DFT results

Formula  Space group  System  measured  Functional  Remark  Result
GaSb  I-4m2  -  -  PBE  -  DOS near E_F (about ±0.2 eV) 0.416 states/eV per atom; mean magnitude of the group velocity on the Fermi surface 11.51 10⁵ m/s
GaAlP2  P3m1  Cd substituting for Ga, 1 in 9  -  PBE+D3(BJ)  doubtful  total spin magnetic moment of the cell 0.208 Bohr magnetons; largest local magnetic moment (spin contribution) 0.034 Bohr magnetons
face-centered cubic elemental ruthenium  -  (111) surface plane, 19.8 Å thick layer  -  WC  -  DOS near E_F (about ±0.2 eV) 1.240 states/eV per atom
monoclinic ordered Na0.5Li0.5NbN2  No. 10  -  -  MACE-MPA-0 (machine-learned potential)  -  atomic volume 12 Å³/atom
rhombohedral ZrNbC2  No. 166  -  -  r2SCAN  -  DOS near E_F (about ±0.4 eV) 0.287 states/eV per atom
SiGe  P3m1  neutral Si vacancy (site 2 of 4), 32-atom cell  -  PBE  doubtful: the cell, or its vacuum, may be too small for this result  mean outward NN displacement Δr around the defect 0.218 Å; largest displacement magnitude among host-lattice atoms 0.873 Å
orthorhombic HfZr3NbC3N2  No. 44  -  -  PET-MAD-S 1.6 (machine-learned potential)  -  Hill-averaged shear modulus G_H 157.5 GPa; Young's modulus E in the Hill approximation 385.9 GPa; highest phonon frequency at q = 0 for the cell used in the calculation 589.5 cm⁻¹; alloy formation enthalpy from the Imm2 parent compounds Hf4NbC3N2 and Zr4NbC3N2 -2.394 meV atom⁻¹; polycrystalline Poisson's ratio ν (Hill average) 0.225; longitudinal sound speed in the polycrystalline material 7.340 km/s
MnSe  -  (001) film, about 10 Å thick  -  PBE  -  calculated bandgap energy 0.0 eV
orthorhombic rhodium monogermanide (RhGe)  No. 62  (001) surface plane, 9.7 Å thick layer  -  PBE  -  average distance from each atom to its closest neighbor 2.468 Å; film thickness measured between the outermost atomic centers 8.483 Å; closest atom–atom distance 2.457 Å
hexagonal AgCu2Sn  No. 187  (11-20) surface plane, 6.1 Å thick layer  -  PET-OMAD-S (machine-learned potential)  doubtful: the cells may differ in a second way, such as a distortion that only some of them made, so their differences needn't come from the stated change  surface energy γ 1.0 J m-2
orthorhombic CuCrF4  No. 65  -  -  SevenNet-l3i5 (machine-learned potential)  -  lowest optical-branch frequency at the BZ center (negative for an imaginary mode) 59.75 cm⁻¹
Ga4Sb3P  P-43m  -  -  PET-MAD-S 1.6 (machine-learned potential)  -  alloy formation enthalpy from the F-43m parent compounds GaP and GaSb 51.67 meV atom⁻¹
tetragonal ordered Hf0.25Zr0.5Ti0.25O2  No. 82  neutral zirconium vacancy (8-fold site), supercell size: 24 atoms  -  HSE03  doubtful: the moment doesn't fit the electron count, so bands are partly filled on this k-mesh  calculated widest gap in the density of states around E_F 3.113 eV; calculated HOMO-LUMO energy gap ΔE_HL 0.000 eV; total spin magnetic moment of the cell 3 Bohr magnetons; largest local magnetic moment (spin contribution) 0.516 Bohr magnetons
tetragonal ordered Ge0.5Si0.5O2  No. 113  (100) surface plane, 4.3 Å thick layer  -  PBEsol+D3  doubtful: it includes the strain energy of another functional's geometry  surface energy γ 1.4 J m-2
tetragonal K2MgH2F2  No. 139  (001) surface plane, 19.9 Å thick layer  -  HSE06@PBE  -  EA 0.7 eV
MoPb2  P6422  -  -  PBEsol  -  lowest optical-branch frequency at the BZ center (negative for an imaginary mode) 48.55 cm⁻¹
monoclinic CsGaSe3  No. 14  -  volume 32.34 Å³/atom (diffraction)  PET-OMAD-S (machine-learned potential)  -  atomic volume 31 Å³/atom
triclinic ordered Sn0.25Ge0.375Si0.375  No. 1  -  -  PBEsol  -  calculated HOMO-LUMO energy gap ΔE_HL 0.139 eV
HfZr3Ga2  Fmm2  -  -  r2SCAN  -  D_calc 8.137 g/cm³; average distance from each atom to its closest neighbor 2.810 Å; a-axis length 5.395 Å; b-axis length 9.402 Å; length of lattice vector c 9.521 Å; Zr–neighbour distance averaged over the 5 closest atoms 2.880 Å
Heusler TiCo2Sn  No. 225  nickel atom occupying a cobalt lattice site, Ni doping level: 25%  -  r2SCAN  doubtful: the average over energy may be far from the value at the Fermi level itself, and can even change the other way  spin polarization near the Fermi level -15.38 %
hexagonal TaNb2N3  No. 187  -  -  r2SCAN  -  atomic volume 11 Å³/atom
rhombohedral MgPbSSe  No. 160  (11-20) surface plane, 4.0 Å thick layer  -  PBE  -  EA 2.8 eV
tetragonal AgTa2Sb3  No. 115  neutral antimony vacancy (8-fold site), supercell size: 24 atoms  -  PBEsol  -  DOS near E_F (about ±0.4 eV) 0.654 states/eV per atom
zinc-blende indium mononitride  -  -  InN (P63mc): Debye temperature 660 K (calorimetric, fit over narrow temperature range, heat capacity Debye fit)  SevenNet-l3i5 (machine-learned potential)  -  longitudinal sound speed in the polycrystalline material 5.327 km/s; S-wave velocity of the polycrystalline material 2.645 km/s; θ_D^el 349.4 K
fluorite-type cobalt disilicide  No. 225  (111) surface plane, 15.3 Å thick layer  -  LDA  -  DOS near E_F (about ±0.2 eV) 0.460 states/eV per atom
tetragonal Mg2SnCdSe4  No. 123  chlorine atom occupying a selenium lattice site (next to 4 Cd and 2 Mg), Cl doping level: 25%  -  PBEsol  -  a-axis length 4.047 Å; length of lattice vector c 11.27 Å; doped-site bond distance d_avg, averaged over the 6 nearest neighbours 2.856 Å; volumetric strain based on volume per atom 2.153 %
rutile TiO2  P42/mnm  Pd substituting for Ti, 25% Pd  -  r2SCAN  -  a-axis length 4.598 Å; length of lattice vector c 2.991 Å; doped-site bond distance d_avg, averaged over the 6 nearest neighbours 1.997 Å; volumetric strain based on volume per atom 0.858 %
cubic IrCoAl2  No. 225  (110) surface plane, 16.5 Å thick layer  -  r2SCAN  -  surface energy γ 2.1 J m-2
Hf2TaC3  C2/m  (100) surface, 6.8 Å film  -  PBEsol  -  surface energy γ 1.9 J m-2
cubic mercury(II) telluride (HgTe)  No. 216  -  volume 33.50 Å³/atom (diffraction)  PBE+D4  -  atomic volume 36 Å³/atom
orthorhombic HfVO4  No. 31  -  -  r2SCAN  -  a-axis length 3.126 Å; b-axis length 9.269 Å; length of lattice vector c 4.618 Å
GeSi2C2Sn  P3m1  N substituting for C (next to 4 Si), 1 in 8  -  r2SCAN  -  substitution energy -1.2 eV